Simulation summary

According to HSE06, Ta3Si (space group I4/mmm) has a calculated band gap of 0.00 eV. In experiments on Ta3Si (A15, Pm-3n), the band gap is 0 eV (a metal, no gap).

At the MACE-MPA-0 (machine-learned potential) level, AlSn3Cu2 (space group Fmm2) (-3.6% strain applied along the [010] axis) shows a mean atomic volume of 19.8 Å³ per atom.

At the r2SCAN+D3(BJ) level, CO2 (space group P42/mnm) (P = 6 GPa) shows a mean atomic volume of 10.7 Å³ per atom. Experimentally, CO2 (Pa-3) at ambient pressure has a volume of 14.82 Å³/atom (150 K, diffraction).

At the PBEsol level, TaNb2Rh3 (space group P4/mmm) shows a bulk modulus of 248 GPa.

At the HSE06 level, Cd4HgSe5 (space group R3m) (at 8 GPa) shows a mean atomic volume of 25.8 Å³ per atom.

According to vdW-DF3-opt2, Ta2Te (space group P4/nmm) has an E_form of -0.20 eV per atom.

At the PBEsol+SOC level, DyIrSi3 (space group I4mm) (+2% strain applied along the [100] axis) shows a DOS near E_F (about ±0.2 eV) of 1.572 states/eV per atom, a maximum site-projected spin moment of 4.497 μB and a maximum absolute site-resolved orbital moment m_orb of 2.828 μB. In the lab, unstrained DyIrSi3 (I4mm) shows an ordered moment of 8.7 μB (for Dy, average moment, incommensurate modulated structure, 161Dy Mossbauer).

At the LDA level, Ta5Co (space group P2/m) shows a DOS near E_F (about ±0.4 eV) of 0.875 states/eV per atom, a spin polarization near the Fermi level of 0.44 % and a maximum site-projected spin moment of 0.548 μB.